DFT results

| crystal | space group | system | theory | remark | result | measured |
|---|---|---|---|---|---|---|
| trigonal Ni₂Si₆Ti | P3̄m1, #164 | - | PBEsol | - | atomic volume 14.0 Å³/atom | - |
| tapiolite ferrous tantalate | - | - | PBEsol | - | maximum local spin moment 3.558 μB | ordered moment 4.08 μB (for Fe) |
| hexagonal CsCuSe | P6₃/mmc, #194 | - | r2SCAN | - | electron band mass 0.14 m_e | - |
| monoclinic ordered Bi₂S₁.₅Te₁.₅ | Cm, #8 | - | PET-OMat-S+D3(BJ) (machine-learned potential) | - | atomic volume 29.3 Å³/atom | - |
| CuSF | C2/m | - | r²SCAN+D3(BJ) | doubtful | atomic volume 14.3 Å³/atom | - |
| monoclinic C₁₀H₈I₂N₂Pt | C2/c, #15 | at 6 GPa | r2SCAN | - | calculated lowest direct bandgap 1.481 eV | - |
| L12 LaSn3 | Pm-3m | - | HSE06 | - | atomic volume 27.5 Å³/atom | volume 27.34 Å³/atom (diffraction) |
| monoclinic Al₂AsGa₃N₄ | Cm, #8 | - | SevenNet-0 (machine-learned potential) | - | modulus of rigidity (Hill average) 51.34 GPa; modulus of elasticity (Hill average) 135.0 GPa; Poisson's ratio (Hill) 0.315; Vickers hardness (empirical model) 7.753 GPa; aggregate compressional wave velocity V_P 6.196 km s⁻¹; polycrystalline shear wave velocity 3.222 km s⁻¹ | - |
| orthorhombic ordered YGa₂Sc₀.₅Al₀.₅N₄ | Amm2, #38 | - | PET-OMAD-S (machine-learned potential) | - | atomic volume 13.0 Å³/atom | - |
| B2 ruthenium monoaluminide | Pm3̄m, #221 | +3% shear strain between [001] and [110] | HSE06 | - | calculated electronic band gap 0.00 eV | unstrained RuAl (Pm-3m): band gap 0 eV (metallic, no gap) |
| rhombohedral AlGaSe₂Te | R3m, #160 | - | r²SCAN+D3(BJ) | - | electron band mass 0.14 m_e | - |
| Ge2N2O | Imm2 | +2% biaxial strain in the (100) plane, other dimensions held | PBEsol+D3(BJ) | - | electron band mass 0.33 m_e | - |